DFT results

[DFT-HSE06] hexagonal Co2 Te1 Y2 (space group #187): computed energy band gap = 0.0 eV
[DFT-HSE06] NbCuCo4 (space group F-43m): computed energy band gap = 0.0 eV
[DFT-PBEsol] NiRhAl2 (space group P3m1): ΔE_f = -0.3 eV/atom
[DFT-HSE06] HfWTi2C4 (space group Pmmm): D(E) averaged from about 0.2 eV below to about 0.2 eV above E_F = 0.250 states/eV per atom
[DFT (LDA)] YGe2TaO8 (space group I-4m2): electron band mass = 0.45 mₑ
[DFT-r2SCAN] tetragonal Al1 Ni1 Sc2 (space group #123) (remark: without LO-TO splitting): top zone-centre optical mode = 287 1/cm
[DFT-HSE06] monoclinic Ag1 Au4 In1 (space group #12), under uniaxial strain of -1.6% in the [001] direction: lowest optical phonon frequency at Γ (imaginary shown as negative) = 39.84 1/cm
[DFT-r2SCAN] In2Ga2AsP3 (space group P3m1) (remark: without LO-TO splitting): top zone-centre optical mode = 364 1/cm
[DD-r²SCANH] trigonal Cd1 S3 Te1 Zn3 (space group #156), under uniaxial strain of +1.5% in the [1-100] direction: computed E_g (direct) = 1.526 eV
[PET-OMat-S (machine-learned potential)] orthorhombic Ge1 Si1 Ti2 (space group #65) (remark: without LO-TO splitting): top zone-centre optical mode = 367 1/cm
[WC] tetragonal Au1 Fe2 Pd3 (space group #123): D(E) averaged from about 0.2 eV below to about 0.2 eV above E_F = 0.749 states/eV per atom, near-E_F spin polarization = -60.79 %, max. atomic spin moment m_s = 3.047 μB
[mBEEF] tetragonal Mg2 O5 Zn3 (space group #139): computed energy band gap = 2.4 eV; vs lab value: Zn0.6Mg0.4O (alloy, wurtzite, P63mc): optical gap 4.35 eV (film, 298 K, approximate, excitonic absorption edge, barrier layers, optical transmittance)
[HISS+SOC] hexagonal Mo3 Rh1 (space group #194), at the lattice parameters of Ru3Rh: D(E) averaged from about 0.2 eV below to about 0.2 eV above E_F = 0.900 states/eV per atom
[HSE06+D3(BJ)] rhombohedral chromium silicon telluride (CrSiTe3) (space group #148), under uniaxial strain of +2.4% in the [1-100] direction: computed energy band gap = 0.8 eV; vs lab value: unstrained CrSiTe3 (layered rhombohedral R-3): band gap 0.4 eV (single crystal, 300 K, UV-visible absorption)
[DFT-HSE06] monoclinic F1 O3 Se1 Y1 (space group #11), under uniaxial strain of -1.5% in the [100] direction: computed E_g (direct) = 5.645 eV
[optB88-vdW] hexagonal Ag3 Ti1 (space group #194), biaxially strained by -2% in the (0001) plane: total magnetic moment per atom = 0.3 μ_B/atom
[DFT-HSE06] tetragonal As4 Be1 Cd1 Ge2 (space group #121) (remark: doubtful: the gap is so narrow that the bands may be inverted): electron band mass = 0.13 mₑ
[DFT-r2SCAN] ZnAl2SnAs4 (space group I-42m) (remark: without LO-TO splitting): top zone-centre optical mode = 361 1/cm
[SevenNet-0+D3(BJ) (machine-learned potential)] monoclinic Hf1 Se4 Ti1 (space group #4): bulk modulus B = 59 GPa
[DFT-PBEsol] trigonal Hg2 S1 Te1 (space group #156): volume = 30 Å^3/atom
[DFT-HSE06] Cd5OS4 (space group I-4m2): computed energy band gap = 1.8 eV
[r²SCAN+D4] tetragonal Au3 In1 Sb2 (space group #139) (remark: doubtful: it includes the strain energy of another functional's geometry): ΔE_f = -0.1 eV/atom
[DFT-r2SCAN] trigonal Be4 S7 Se1 Zn4 (space group #156): electron band mass = 0.41 mₑ
[DFT-PBEsol] rhombohedral Cd2 Mg1 O4 Zn1 (space group #160), under +3.6% shear between [0001] and [11-20]: lowest optical phonon frequency at Γ (imaginary shown as negative) = 26.86 1/cm